{"formula": "In-La-Cd compound In4LaCd", "sg": "P4/mmm, no. 123", "xc": "r²SCAN", "volume [Å³/atom]": 26.7}
{"formula": "Cd5HgS5Se", "sg": "P3m1, no. 156", "xc": "LDA", "volume [Å³/atom]": 24.7}
{"formula": "titanium nitride Ti4N", "sg": "Cmmm, no. 65", "xc": "GGA-PBEsol", "remark": "without LO-TO splitting", "highest zone-center phonon frequency [cm-1]": 612}
{"formula": "Eu-Sc-Zn compound EuScZn4", "sg": "Pmmm, no. 47", "xc": "SOGGA11", "density of states within about 0.2 eV of the Fermi level [states/eV per atom]": 1.301, "spin polarisation near the Fermi level [%]": 49.28, "largest spin moment on one atom [μB]": 6.477}
{"formula": "Pt-Sn compound PtSn", "sg": "Pnma, no. 62", "measured": "PtSn (P63/mmc): volume 19.78 Å³/atom (diffraction)", "xc": "GGA-PBEsol", "volume [Å³/atom]": 19.2}
{"formula": "Si3Ge2Sn", "sg": "Imm2, no. 44", "xc": "PET-OMat-S (machine-learned potential)", "bulk modulus [GPa]": 64}
{"formula": "KSbO2", "sg": "C2/c", "xc": "HSE", "mean distance from K to its 6 nearest neighbours [Å]": 2.903}
{"formula": "ScGaS3", "sg": "P21/m", "xc": "r2SCAN+D3(BJ)", "formation energy [eV/atom]": -1.55}
{"formula": "Sc2ZnAl", "sg": "Pmma", "xc": "r²SCAN", "theoretical band gap [eV]": 0.00}
{"formula": "Zr-Hg compound Zr5Hg", "sg": "P4/mmm, no. 123", "xc": "r²SCAN", "density [g/cm³]": 8.009, "mean distance to the nearest neighbour [Å]": 3.154, "lattice constant a [Å]": 3.196, "lattice constant c [Å]": 13.33, "mean distance from the Hg site to its 12 nearest neighbours [Å]": 3.142}
{"formula": "AuAsS2", "sg": "Pm, no. 6", "xc": "HSE06+D3", "theoretical smallest direct gap [eV]": 1.348}
{"formula": "Si2S3O", "sg": "C2, no. 5", "xc": "r²SCAN", "highest zone-centre vibration of the computed cell [cm⁻¹]": 964.8, "energy of mixing from SiS2 and SiO2 in the I-42d structure [meV/atom]": 72.60}
{"formula": "PbGe4C", "sg": "P3m1, no. 156", "case": "constrained to the SnGe4C lattice", "xc": "GGA-PBEsol", "remark": "without LO-TO splitting", "highest zone-center phonon frequency [cm-1]": 592}
{"formula": "Ba2TlSbO6", "sg": "I4/m", "case": "at 12 GPa", "xc": "r²SCAN", "volume [Å³/atom]": 13.8}
{"formula": "fluorite-type PtIn2", "xc": "GGA-PBEsol", "density of states within about 0.2 eV of the Fermi level [states/eV per atom]": 0.377, "mean Fermi velocity [10⁵ m/s]": 11.43}
{"formula": "phi-AgIn2", "case": "-3% (001) biaxial strain, out-of-plane dimension fixed", "xc": "r²SCAN", "mean distance to the nearest neighbour [Å]": 2.883}
{"formula": "NaLi2BiI6", "sg": "R3", "case": "+3% biaxial strain in the (0001) plane, other dimensions held", "xc": "GGA-PBEsol", "lowest optical phonon at the zone centre (negative if imaginary) [cm⁻¹]": 35.03, "mean electronic relative permittivity": 4.946, "long-wavelength refractive index (mean over directions)": 2.224, "birefringence (extraordinary less ordinary index)": -0.021}
{"formula": "In3B2NAs4", "sg": "R3m, no. 160", "xc": "HISS", "volume [Å³/atom]": 19.1}
{"formula": "Cu2Ga2Te3S", "sg": "C2", "xc": "r²SCAN", "formation energy [eV/atom]": -0.41}
{"formula": "ordered Mg0.5Hg0.5S", "sg": "Pmc2_1, no. 26", "xc": "GGA-PBEsol", "hole mass (harmonic mean over directions) [m_e]": 0.465, "shear modulus (Hill average) [GPa]": 16.34, "Young's modulus (Hill average) [GPa]": 44.82, "Poisson's ratio (Hill average)": 0.372, "longitudinal speed of sound in a polycrystal [km/s]": 3.989}
{"formula": "ZnScAsSe", "sg": "R3m, no. 160", "xc": "PET-OMat-S (machine-learned potential)", "remark": "without LO-TO splitting", "highest zone-center phonon frequency [cm-1]": 260}
{"formula": "In4Al2P3Sb3", "sg": "P3m1", "case": "+1.6% uniaxial strain along [11-20], other dimensions held", "xc": "MACE-MPA-0 (machine-learned potential)", "lowest optical phonon at the zone centre (negative if imaginary) [cm⁻¹]": 26.42}
{"formula": "Bi-Pd-Rh compound Bi4PdRh", "sg": "P2/m, no. 10", "xc": "PET-MAD-S 1.6 (machine-learned potential)", "remark": "doubtful: the cell and its end members may not have kept one structure", "energy of mixing from Bi2Pd and Bi2Rh in the I4/mmm structure [meV/atom]": 1.095}
{"formula": "SiO2", "sg": "P2_1/c, no. 14", "measured": "SiO2 (P3221): volume 12.56 Å³/atom (298 K, diffraction)", "xc": "GGA-PBEsol", "volume [Å³/atom]": 14.8}